Calculated properties

| formula | symmetry | case | method | remark | result | measured |
|---|---|---|---|---|---|---|
| tetragonal ZrRb2Br6 | I4/m, tetragonal | Ba on the Rb site, 1 in 8 | r2SCAN | - | calculated width of the largest electronic gap close to E_F 3.098 eV; calculated occupied-unoccupied gap 0.000 eV | - |
| α-cristobalite SiO2 | P41212 | C substituting for O, 6.25% C | HSE06 | - | calculated width of the largest electronic gap close to E_F 4.099 eV; calculated occupied-unoccupied gap 4.099 eV; total magnetization of the cell 2 Bohr magnetons; largest single-site spin moment (m_max) 1.035 Bohr magnetons | undoped SiO2 (phase not stated): band gap = 9.0 eV (indirect) |
| MnGeCl4 | C2/m | neutral Ge-on-Mn antisite, 36-atom cell | HSE06 | - | calculated width of the largest electronic gap close to E_F 3.948 eV; calculated occupied-unoccupied gap 3.948 eV; total magnetization of the cell 25 Bohr magnetons; largest single-site spin moment (m_max) 4.583 Bohr magnetons | - |
| GaBNP | - | two-dimensional (2D) nanosheet | HSE06 | - | calculated width of the largest electronic gap close to E_F 2.234 eV; calculated occupied-unoccupied gap 2.234 eV | - |
| Tl2ZrS3 | P21/m | neutral Zr vacancy, 24-atom cell | HSE06 | - | calculated width of the largest electronic gap close to E_F 0.963 eV; calculated occupied-unoccupied gap 0.963 eV | - |
| zinc-blende GaP | F-43m | Ag substituting for Ga, 1 in 27 | HSE06 | doubtful: the k-mesh, or the interpolation on it, may be too coarse | calculated width of the largest electronic gap close to E_F 1.460 eV; total magnetization of the cell 2 Bohr magnetons; largest single-site spin moment (m_max) 0.228 Bohr magnetons | GaP (F-43m): band gap = 2.24 eV (p-type) |
| KGeH3 | Pm | - | HSE06 | - | calculated width of the largest electronic gap close to E_F 3.467 eV; calculated occupied-unoccupied gap 3.467 eV | - |
| trigonal PtSn4S10 | P-3m1, trigonal | - | HISS | - | calculated width of the largest electronic gap close to E_F 1.914 eV; calculated occupied-unoccupied gap 1.914 eV | - |
| Cu3NbS2Te2 | Cmm2 | - | DD-RSH-CAM | - | calculated width of the largest electronic gap close to E_F 1.915 eV; calculated occupied-unoccupied gap 1.915 eV | - |
| diamond cubic Si | Fd-3m, cubic | - | GW (G₀W₀@HSE06) | - | calculated width of the largest electronic gap close to E_F 1.158 eV; calculated occupied-unoccupied gap 1.158 eV | band gap = 1.12 eV (cubic, 298 K) |
| monoclinic wolframite NbScO4 | - | Cu on the Nb site, 1 in 4 | DD-r2SCANH+SOC | - | calculated width of the largest electronic gap close to E_F 3.240 eV; calculated occupied-unoccupied gap 2.027 eV | NbScO4 (P2/c): optical gap = 4.8 eV (from a fit with excitons, not a Tauc plot, at room temperature, by diffuse reflectance, on a powder) |
| monoclinic ZrMgGe2O7 | C2, monoclinic | neutral O self-interstitial, 33-atom cell | HSE06 | - | calculated width of the largest electronic gap close to E_F 3.028 eV; calculated occupied-unoccupied gap 3.028 eV; total magnetization of the cell 2 Bohr magnetons; largest single-site spin moment (m_max) 1.424 Bohr magnetons | - |
| tetragonal Bi2Mg2RbCs | P4mm, tetragonal | neutral Rb antisite on the Cs site, 48-atom cell | r2SCAN | - | calculated width of the largest electronic gap close to E_F 0.845 eV; calculated occupied-unoccupied gap 0.845 eV | - |
| triclinic ZnSn2PbS4 | P1, triclinic | Cu on the Zn site, 1 in 4 | HSE06 | - | calculated width of the largest electronic gap close to E_F 1.397 eV; calculated occupied-unoccupied gap 0.000 eV | - |
| Hf2MoO6 | C2/m | V substituting for Hf, 12.5% V | HISS | doubtful: the cells may differ in a second way, such as a distortion that only some of them made, so their differences needn't come from the stated change | calculated width of the largest electronic gap close to E_F 2.325 eV; calculated occupied-unoccupied gap 2.325 eV | - |
| orthorhombic In7P6As | Imm2, orthorhombic | - | r2SCAN+D3(BJ)-ATM+SOC | - | calculated width of the largest electronic gap close to E_F 0.871 eV; calculated occupied-unoccupied gap 0.871 eV | - |